DFT results

At the hybrid DFT (HSE06) level, Mo3AlNi2 (P3m1) shows a formation energy of 0.22 eV/atom.
At the DFT-PBEsol level, In₃Cu₂ (P3̄m1) shows a density of states within about 0.2 eV of the Fermi level of 0.378 states/eV per atom, an elastic constant C11 of 100.3 GPa, an elastic constant C12 of 73.54 GPa, an elastic constant C13 of 58.49 GPa, an elastic constant C33 of 103.1 GPa and an elastic constant C44 of 9.35 GPa.
According to PET-OMat-S (machine-learned potential), ZrGeO₄ (Pmn2₁) (remark: without LO-TO splitting) has a highest zone-center phonon of 760 cm-1. Experimentally, ZrGeO4 (I41/a) has a highest zone-centre phonon of 802 cm⁻¹ (powder, Raman spectroscopy).
At the GFN1-xTB (tight binding) level, B₅P₃AsSb (R3m) shows a volume of 13.1 Å³/atom.
At the r²SCAN+D3(BJ)-ATM level, SrCO₃ (R3m) (remark: without LO-TO splitting) shows a highest zone-center phonon of 1440 cm-1. In the lab, SrCO3 (Pnma) shows a highest zone-centre phonon of 1546 cm⁻¹ (298 K, Raman spectroscopy).
According to BEEF-vdW, Nb₃VC₂P₂ (P3m1) has a density of states within about 0.2 eV of the Fermi level of 0.396 states/eV per atom.
At the DFT (LDA) level, wurtsalt ZrZnN₂ (P3m1) (biaxial ε_∥ = -1.5%, (0001) plane) shows a calculated smallest direct gap of 2.432 eV.
At the DFT-PBEsol level, Li6Cl2I3Br (P1) shows a longitudinal speed of sound in a polycrystal of 3.021 km/s, a transverse speed of sound in a polycrystal of 1.426 km/s and an elastic Debye temperature of 160.8 K.
According to DFT (r2SCAN), CuCo₄Zr (F4̄3m) has a density of states within about 0.4 eV of the Fermi level of 0.915 states/eV per atom, a spin polarisation near the Fermi level of -56.57 % and a largest spin moment on one atom of 1.701 μB.
At the DFT (r2SCAN) level, D022 Pd₃Nb shows a volume of 15.3 Å³/atom. When it is measured, the volume is 14.90 Å³/atom (diffraction).
At the vdW-DF2 level, AlB₂N₂P (I4̄m2) shows a volume of 9.8 Å³/atom.
According to rVV10, In3GaTe2Se2 (R3m) (+1.5% shear strain between [1-100] and [11-20]) has an energy relative to the unstrained cell of 0.422 meV/atom and a shear stress of 0.278 GPa.
At the AM05 level, Cu₂Sr₂SSeF₂ (P4mm) shows an electron effective mass of 0.28 m_e.
According to DFT-PBEsol, HfHgLaAs₃ (P2₁/m) has a lowest optical phonon at the zone centre (negative if imaginary) of 47.15 cm⁻¹.
At the DFT (r2SCAN) level, Ir₄Ru (R3̄m) (remark: without LO-TO splitting) shows a highest zone-center phonon of 220 cm-1.
According to PET-OMat-S (machine-learned potential), YSH (P6₃/mmc) has a formation energy of -1.56 eV/atom.
At the DFT (r2SCAN) level, ordered Hf₀.₂₅Zr₀.₂₅Ti₀.₅TaGe (Amm2) (at 16 gigapascals) shows a density of states within about 0.4 eV of the Fermi level of 0.475 states/eV per atom.
According to r²SCAN+SOC, CuCa₂Si (Fm3̄m) has a volume of 22.3 Å³/atom.
At the DFT-PBEsol level, ordered Ga₀.₅Al₀.₅As₀.₅Sb₀.₅ (P3m1) shows a volume of 25.6 Å³/atom.
According to DFT (LDA), GaPO4 (C2221) has a volume of 13.2 Å³/atom. Experimentally, it has a volume of 13.89 Å³/atom (diffraction).
According to DFT (r2SCAN), Ga3Al3P2Sb4 (P3m1) (+1.5% uniaxial strain along [11-20]) has a lattice constant a of 4.178 Å, a lattice constant c of 20.68 Å, a density of 4.414 g/cm³, a mean distance to the nearest neighbour of 2.515 Å, a shortest distance from Al to its first shell of neighbours of 2.385 Å and a longest distance from Al to its first shell of neighbours of 2.678 Å.
At the DFT-PBEsol level, ScZrCoZn (P4mm) (remark: doubtful: two programs disagree under PBEsol) shows a largest spin moment on one atom of 0.612 μB.
According to DFT (r2SCAN), ordered Mg₀.₅Hg₀.₅S₀.₇₅Se₀.₂₅ (R3m) (biaxial ε_∥ = -1%, (112̄0) plane) has a volume of 24.9 Å³/atom.
According to N12, Ga₂ZnPd₂Sc (P3̄m1) has a density of states within about 0.2 eV of the Fermi level of 0.536 states/eV per atom.
At the hybrid DFT (HSE06) level, PbSi₃Ge₄ (R3m) shows a density of states within about 0.2 eV of the Fermi level of 0.066 states/eV per atom.
According to DFT (LDA), PdTi₅ (Cmmm) (remark: doubtful: it includes the strain energy of another functional's geometry) has a formation energy of -0.18 eV/atom.
According to DFT-PBEsol, NaCl2F (P4/mmm) has a volume of 20.0 Å³/atom.
According to r²SCAN+rVV10, MoSTe (Cm) has a volume of 22.2 Å³/atom.
At the PET-MAD-S 1.6 (machine-learned potential) level, Nb₂TaSi₂ (P4/mbm) shows a lowest optical phonon at the zone centre (negative if imaginary) of 110.1 cm⁻¹.
At the DFT-PBEsol level, C3Si7 (R3m) shows a formation energy of 0.26 eV/atom.
At the SG4 level, AuMgSrSi₂ (I4̄m2) shows a formation energy of -0.53 eV/atom.
At the MS1 level, NiPtFe (I4mm) (biaxial ε_∥ = +1.6%, (110) plane) shows a magnetic moment of 1.35 μB/atom.